Simulation summary

crystal  symmetry  theory  remark  formation energy [eV atom⁻¹]  experimental value
TiFeSe2F2  Pm, no. 6  HSE06  doubtful: it includes the strain energy of another functional's geometry  -1.83  -
TaAsTe  P4/nmm, no. 129  RPA@r²SCAN  -  -0.16  -
Cu2SnS2Te  Imm2, no. 44  r2SCAN  -  -0.32  -
MnCo2Bi3S6  C2/m  AM05  doubtful: it includes the strain energy of another functional's geometry  -0.33  -
magnesium vanadium selenide (MgV2Se4)  Fd-3m, no. 227  PBEsol  -  -0.75  -
intermetallic CeNi2In  Fm-3m, no. 225  PBEsol  -  -0.31  -
RbCrS2O8  P-3, no. 147  OFR2  -  -1.68  -
Zr3Ti3CoSeS  P-6, no. 174  r2SCAN  -  -0.87  -
intermetallic La2YNi9  R-3m, no. 166  r2SCAN  -  -0.30  -
TaVSn2Se8  P-1  SCAN+rVV10  doubtful: it includes the strain energy of another functional's geometry  -0.55  -
uranium copper silicide (UCu2Si2)  I4/mmm, no. 139  rVV10  doubtful: it includes the strain energy of another functional's geometry  -0.29  -
barium gold bismuth phosphide (Ba4Au2BiP)  Pmmm, no. 47  r2SCAN  -  -1.04  -
titanium vanadium carbide (Ti2V2C3)  R3m, no. 160  RPA@r²SCAN  doubtful: it includes the strain energy of another functional's geometry  -0.60  -
intermetallic NbMo2Ni  R-3m, no. 166  RPA@r²SCAN  -  0.32  -
SiAsS3  C2/m, no. 12  rev-vdW-DF2  -  -0.47  -
GeSi2C2Sn  I-4m2, no. 119  rVV10  doubtful: it includes the strain energy of another functional's geometry  0.50  -
titanium chromium arsenide (TiCrAs)  P-62m, no. 189  MACE-MPA-0 (machine-learned potential)  -  -0.61  -
Li3MgRu4Zn4  Cm  HSE06  doubtful: it includes the strain energy of another functional's geometry  0.00  -
Sc4AsTe4  I4/m, no. 87  LDA  doubtful: it includes the strain energy of another functional's geometry  -1.21  -
BaSrAg2AsSb  Imm2  PBEsol  -  -0.77  -
KNbS3  Amm2  RPA@r²SCAN  doubtful: it includes the strain energy of another functional's geometry  -1.18  -
Hf3Nb2Se9Te  P3m1, no. 156  r²SCAN+rVV10  -  -1.25  -
calcium niobium boride (CaNbB4)  P6/mmm, no. 191  RPA@r²SCAN  doubtful: it includes the strain energy of another functional's geometry  -0.54  -
zinc telluride (ZnTe)  P6422, no. 181  SevenNet-l3i5 (machine-learned potential)  -  -0.33  ZnTe (F-43m): formation enthalpy = -119.2 kJ/mol (experimental value from handbooks)